Calculated properties

When trirutile Ta₂VO₆ (+2% biaxial strain parallel to (001)) is calculated with EV93 (remark: not the ground state), the highest spin moment of any atom is 2.439 Bohr magnetons and the optical transition energy (median) is 2.348 eV.

When AgCdAlTe₃ [Cm] (+0.8% biaxial strain parallel to (001)) is calculated with HSE06, the cell volume per atom is 32.6 Å³ per atom.

When Cu2Se [P-3m1] is calculated with r2SCAN+rVV10, the cell volume per atom is 15.5 Å³ per atom. Experimentally, Cu2Se (F-43m) has a volume of 16.60 Å³/atom (diffraction).

When InGaAl3P5 [R3m] (+2.4% biaxial strain in the (0001) plane) is calculated with r²SCAN, the cell volume per atom is 22.2 Å³ per atom.

When CsRb₂RhO₄ [I4̄m2] (-2% uniaxial strain parallel to [001]) is calculated with r²SCAN, the highest spin moment of any atom is 0.930 Bohr magnetons, the strain energy per atom is 1.061 meV atom⁻¹ and the tension-positive uniaxial stress is -0.678 GPa.

We ran MS0 on C₃H₆N₈ [P1̄] (+2% (001) biaxial strain, out-of-plane dimension fixed) and found that its calculated Eg (direct) is 4.674 eV.

We ran HSE06 on a free-standing 2D crystal of Mo₂S₂SeTe (biaxially strained in plane by +1.6%) and found that its calculated band-gap energy is 1.73 eV.

When layered LiTiS₂ [P3̄m1] is calculated with LDA (VWN), the density of states within about 0.4 eV of the Fermi energy is 0.460 states/eV per atom.

When In4AlAs5 [Cm] (-1.5% biaxial strain in the (100) plane) is calculated with PBEsol, the strain energy per atom is 4.252 meV atom⁻¹ and the average in-plane normal stress (+ tensile, − compressive) is -1.688 GPa.

When Ru₃Ge [P6₃/mmc] is calculated with PBEsol, the compression modulus is 280 GPa.

We ran PET-OMat-S (machine-learned potential) on FePt₄Co₄ [I4/mmm] and found that its heat of formation is -0.11 eV per atom.

When Cu₂Ni₃Sn₂ [C2/m] is calculated with HSE06, the density of states within about 0.2 eV of the Fermi energy is 0.316 states/eV per atom.